Computed values

- Rb2SeBr4 (I4/mmm, no. 139), (110) in-plane biaxial strain of +1%: SevenNet-l3i5 (machine-learned potential) average volume per atom 42.0 Å³ per atom
- kotulskite (PdTe) (P63/mmc), +2.4% biaxial strain in the (10-10) plane: r2SCAN+D3(BJ)-ATM average volume per atom 21.8 Å³ per atom [expt.: unstrained PdTe (P63/mmc): volume 21.17 Å³/atom (diffraction)]
- GaAl2P2Sb (I-4m2), +3% biaxial strain in the (001) plane: MS2 average volume per atom 23.7 Å³ per atom
- RhMo3 (Pm-3n, no. 223): r²SCAN average volume per atom 15.3 Å³ per atom
- Nb2TaTiC2 (P3m1, no. 156): r2SCAN+rVV10 average volume per atom 13.8 Å³ per atom
- Zr5Ga (P4/mmm): GGA-PBEsol average volume per atom 21.0 Å³ per atom
- NiSr2BaS4 (C2/c, no. 15): GGA-PBEsol (remark: not the ground state) average volume per atom 24.9 Å³ per atom
- Au3Nb3Ti3Mn2Zr (Cmm2, no. 35): GGA-PBEsol average volume per atom 16.4 Å³ per atom
- monoclinic zinc molybdenum oxide, uniaxial strain ε = +3% along [001]: MACE-MPA-0 (machine-learned potential) average volume per atom 11.6 Å³ per atom [expt.: unstrained ZnMoO4 (P-1): volume 14.27 Å³/atom (diffraction)]
- MgScNO (P4/mmm), at 5 GPa: PET-OMAD-S (machine-learned potential) average volume per atom 10.2 Å³ per atom
- LaPdZn2Si (Imm2): GGA-PBEsol average volume per atom 18.3 Å³ per atom
- BiSrBO4 (C2/m, no. 12): r2SCAN+D3(BJ)-ATM average volume per atom 14.0 Å³ per atom
- GeSn6C (P3m1, no. 156), (0001) in-plane biaxial strain of +2.4%: PET-MAD-S 1.6 (machine-learned potential) average volume per atom 29.7 Å³ per atom
- B4PAsSb2 (R3m): HSE average volume per atom 15.2 Å³ per atom
- β-SrGeP2O8: r²SCAN average volume per atom 12.2 Å³ per atom [expt.: SrGeP2O8 (C2/c): volume 12.17 Å³/atom (293 K, diffraction)]
- gamma-MoC (P-6m2): OFR2 average volume per atom 10.3 Å³ per atom
- AlScPAs (P-4m2, no. 115): GGA-PBEsol average volume per atom 24.0 Å³ per atom
- Y2Sc2AlN5 (R3m), -1% uniaxial strain along [1-100]: HSE average volume per atom 11.9 Å³ per atom
- NiSnF6 (R-3): HSEsol average volume per atom 13.2 Å³ per atom [expt.: volume 13.18 Å³/atom (diffraction)]
- Hg3Na2KSbP (R3m, no. 160): BEEF-vdW average volume per atom 32.3 Å³ per atom
- TaV2 (Cmcm): r²SCAN average volume per atom 14.9 Å³ per atom [expt.: TaV2 (Fd-3m): volume 15.29 Å³/atom (diffraction)]
- Al3Ru2Ti (Pm, no. 6): HSE average volume per atom 14.6 Å³ per atom
- Mg4Na2Cs2SbAs3 (I4mm, no. 107): PET-MAD-S 1.6 (machine-learned potential) average volume per atom 30.3 Å³ per atom
- MgGaNiRu (Pmmm, no. 47): BEEF-vdW average volume per atom 13.9 Å³ per atom